Computed values

wurtzite AlN (space group P63mc) / LDA / a: 3.095 angstrom / c lattice constant: 4.953 angstrom / crystal density: 3.313 g/cc / average nearest-neighbor distance ⟨d_NN⟩: 1.880 angstrom; vs measured: a = 3.112, c = 4.982 Å (wurtzite), density 3.26 g/cm³ (2H)
TiO2-II / PBEsol / hole conductivity effective mass (directional harmonic mean): 1.461 m0; vs measured: TiO2 (anatase, I41/amd): hole mass 0.8 m_e (298 K)
Co3Pt2Cu3 (space group P4mm), -2% biaxial strain in the (001) plane / EAM (force field) / volume per atom: 11.7 Å^3/atom
BiSbS3 (space group R3m), -1.5% uniaxial strain along [1-100] / vdW-DF-cx / calculated band gap E_g: 0.27 eV
GePbCSn (space group Pmm2) / PBEsol / enthalpy of formation: 0.84 eV atom⁻¹
B2 CoGa (space group Pm-3m) / PBEsol / volume per atom: 11.4 Å^3/atom; vs measured: volume 11.98 Å³/atom (diffraction)
Ti2N2O (space group Cmc21), +1.5% biaxial strain in the (010) plane, other dimensions held / GLLB-SC (remark: doubtful: the k-points may have missed a band edge, or a crossing of bands) / electron effective mass m*: 1.10 m0
tetragonal SrHfO3 / PBEsol+U / calculated direct gap E_g,dir: 4.145 eV; vs measured: SrHfO3 (Pnma): band gap 6.1 eV (film, spectroscopic ellipsometry)
AlB3N4 (space group Imm2) / PBE0 / calculated direct gap E_g,dir: 5.004 eV
TeS2 (space group P43212) / PET-MAD-S 1.6 (machine-learned potential) (remark: without LO-TO splitting) / highest phonon wavenumber at q = 0 (without LO–TO splitting): 352 cm^-1
Ga3PAsSb (space group P3m1), -0.75% (0001) biaxial strain / PBEsol / a: 4.027 angstrom / c lattice constant: 10.00 angstrom / crystal density: 5.165 g/cc / average nearest-neighbor distance ⟨d_NN⟩: 2.429 angstrom / min. Ga–1NN distance: 2.362 angstrom / largest Ga–ligand distance in the first coordination shell: 2.641 angstrom
SnO, two-dimensional structure, uniaxially strained by +1% along a shortest lattice vector / LDA / EA: 2.75 eV
HfMoTi2O8 (space group P422) / PBE / crystal density: 6.700 g/cc / average nearest-neighbor distance ⟨d_NN⟩: 1.935 angstrom / a: 5.037 angstrom / c lattice constant: 4.866 angstrom / average nearest-neighbor distance at the 8-coordinate Mo site: 2.149 angstrom
MnFeCo3Ni3 (space group P-4m2), -2% (001) biaxial strain / MEAM (force field) / volume per atom: 11.1 Å^3/atom
BaAl2SnO6 (space group P4/mmm) / MACE-MPA-0 (machine-learned potential) (remark: without LO-TO splitting) / highest phonon wavenumber at q = 0 (without LO–TO splitting): 741 cm^-1
tetragonal rutile SnO2, ε_[001] = +1.5%, uniaxial / SevenNet-0 (machine-learned potential) / volume per atom: 12.6 Å^3/atom; vs measured: unstrained SnO2 (P42/mnm): volume 11.92 Å³/atom (diffraction)